PBE0 predicts that Ruddlesden-Popper Ba$_3$Zr$_2$S$_7$ (space group P4$_2$/mnm, #136) has a computed bandgap energy of 2.28 eV. In the lab, it shows a band gap of 1.28 eV (single crystal, 295 K, photoluminescence peak).
LC-ωPBE predicts that CaZn2N2 (space group P-3m1) (on the r2SCAN structure) has a computed bandgap energy of 6.89 eV. In experiments on it, the band gap is 1.9 eV (crystalline CaZn2N2, powder, 300 K, optical absorption).
HSE06 gives willemite (Zn$_2$SiO$_4$) a computed bandgap energy of 4.78 eV. Measurements on Zn2SiO4 (R-3) find a band gap of 5.4 eV (willemite).
G₀W₀@r2SCAN gives LaSbS2Br2 (space group P21/c) (on the r2SCAN+rVV10 structure) a computed bandgap energy of 3.53 eV.
r2SCANh predicts that LiInS2 (space group Pna21) has a computed bandgap energy of 3.39 eV. Experimentally, it has a band gap of 3.56 eV (298 K).
r2SCANh gives Ba$_2$YInSe$_5$ (space group Cmc2$_1$, #36) (based on the r²SCAN-rVV10 crystal structure) a computed bandgap energy of 2.13 eV. Measurements on Ba2YInSe5 (Cmc21) find a band gap of 2.31 eV (powder, diffuse reflectance).
r2SCANh predicts that La$_3$CuO$_2$S$_3$ (space group Pnma, #62) has a computed bandgap energy of 1.83 eV.
r2SCAN+D4 predicts that rhombohedral CsGeBr3 (space group R3m) has a computed bandgap energy of 1.42 eV.
PBE+D3 gives BaGa$_2$Si$_2$O$_8$ (space group C2/c, #15) a computed bandgap energy of 4.10 eV.
HSE06 predicts that rock-salt LiBr (space group Fm$\bar{3}$m, #225) has a computed bandgap energy of 6.21 eV. When it is measured, the band gap is 7.95 eV (NaCl structure).
RPBE predicts that ZrSiO4 (space group I41/amd) has a computed bandgap energy of 4.51 eV. In the lab, it shows a band gap of 6.5 eV (body-centred tetragonal, approximate experimental value).
r2SCANh predicts that PtSe$_2$ (space group P$\bar{3}$m1, #164) (r2SCAN-optimized structure) has a computed bandgap energy of 0.94 eV. As measured, PtSe2 (1T, P-3m1) has a band gap of 0.62 eV (film, bilayer, scanning tunneling spectroscopy).